monoclinic HfTiTe6 (hafnium titanium telluride) (Pm, No. 6) by r²SCAN+D3(BJ)-ATM => mean atomic volume 28 Å^3/atom
rhombohedral HfW2N3 (hafnium tungsten nitride) (R32, No. 155) by r2SCAN => ΔEf -0.8 eV per atom
cubic Ta-Rh-Sn compound TaRhSn (F-43m, No. 216) by PBEsol => calculated Eg 1.1 eV
monoclinic Ir-Co-Ni compound Ir2CoNi (C2/m, No. 12), +0.75% [100] uniaxial strain by BLYP => density of states N(E) averaged over approximately EF ± 0.2 eV 1.398 states/eV per atom, mean carrier speed at the Fermi energy 3.303 10⁵ m/s, spin polarisation near the Fermi level -13.82 %, max. atomic spin moment ms 1.582 μB
orthorhombic Pb4SnS3Se2 (Imm2, No. 44), under biaxial strain of -3% in the (100) plane, other dimensions fixed by r2SCAN => strain energy per atom 21.42 meV atom⁻¹, mean biaxial stress (tension positive) -4.490 GPa
MgGeN2 (R-3m) by HSE06 => calculated direct band gap 4.254 eV; vs experiment: MgGeN2 (Pna21): band gap = 4.28 eV (film, optical transmittance)
AlNbO4 (P2/c), +2% biaxial strain in the (100) plane, other dimensions held by PBEsol (remark: without LO-TO splitting) => highest Γ-point phonon frequency 792 cm⁻¹
cubic V-Ir-Ga compound VIr2Ga (Fm-3m, No. 225) by PBEsol (remark: doubtful: the cell is unstable against strain in DFT) => elastic tensor component C11 151.8 GPa, elastic tensor component C12 316.4 GPa, elastic tensor component C44 99.72 GPa
wurtzite aluminum nitride (P63mc, No. 186), +1% strain along [0001], no Poisson relaxation by r2SCAN => lowest optical-branch frequency at the BZ center (negative for an imaginary mode) 247.4 cm⁻¹
tetragonal Mo-Pt compound MoPt8 (I4/mmm, No. 139) by HSE06 => density of states N(E) averaged over approximately EF ± 0.2 eV 0.715 states/eV per atom
K2TeBr3Cl3 (Cm), on the lattice of Rb2TeBr3Cl3 by PBEsol => average high-frequency dielectric constant 3.640, directionally averaged long-wavelength refractive index 1.908
Nb5TaSn2 (P-4m2) by r²SCAN+SOC => ΔEf -0.2 eV per atom
trigonal SrFeOsO6 (strontium iron osmium oxide) (P312, No. 149) by r2SCAN (remark: doubtful) => mean nearest-neighbour (NN) distance of iron for a coordination number of 6 1.860 angstrom
monoclinic Ir-In compound IrIn2 (C2/m, No. 12) by PBEsol (remark: without LO-TO splitting) => highest Γ-point phonon frequency 189 cm⁻¹
monoclinic InAlSe3 (indium aluminum selenide) (C2/m, No. 12) by r²SCAN+D3(BJ) => d_min(Se–first shell) 2.336 angstrom, maximum first-shell bond length around selenium 2.803 angstrom
Ga3N2As (P3m1), +2% biaxial strain in the (10-10) plane by HSEsol => calculated Eg 0.0 eV